Computed values

1. HfSSe (P3m1), under biaxial strain of -4.5% in the (0001) plane: rev-vdW-DF2 volume 22 Å³/atom
2. FeCrV4 (P4/mmm), under biaxial strain of +2% in the (001) plane: PBEsol (remark: without LO-TO splitting) highest zone-center phonon frequency 335 cm-1
3. AlB2P3 (P3m1), external pressure of 2.5 GPa: PBEsol computed band gap 0.0 eV
4. Y2Hf2O7 (C2/m): HSE06 volume 16 Å³/atom
5. Ti3RuAg4 (P4/mmm): r2SCAN (remark: doubtful) spin polarisation near the Fermi level 9.95 %
6. Ca2Cd3Se4Te (Cm), +2.25% uniaxial strain along [100], other dimensions held: PBEsol (remark: without LO-TO splitting) highest zone-center phonon frequency 200 cm-1
7. Ruddlesden-Popper Ba2ZrO4 (I4/mmm), at 6 GPa: SOGGA volume 16 Å³/atom; vs experiment: Ba2ZrO4 (I4/mmm) at ambient pressure: volume 17.16 Å³/atom (diffraction)
8. chalcopyrite CuGaTe2 (I-42d), +2% uniaxial strain along [100]: HISS+SOC computed smallest direct gap 1.507 eV, energy relative to the unstrained cell 1.763 meV/atom, uniaxial stress, positive in tension 1.050 GPa; vs experiment: CuGaTe2 (I-42d): band gap 1.24 eV (300 K, p-type)
9. In2P2S2Te5Se (P1), uniaxially strained by +1% along [010]: DD-RSH-CAM computed band gap 1.5 eV
10. Zn4Pt2Ba (I4/mmm): HSE03 volume 18 Å³/atom
11. eskolaite (chromic oxide): r2SCAN (remark: not the ground state) volume 10 Å³/atom; vs experiment: volume 9.65 Å³/atom (diffraction)
12. Cd5SSe2Te2 (R3m): PET-OMAD-S (machine-learned potential) formation energy -0.4 eV/atom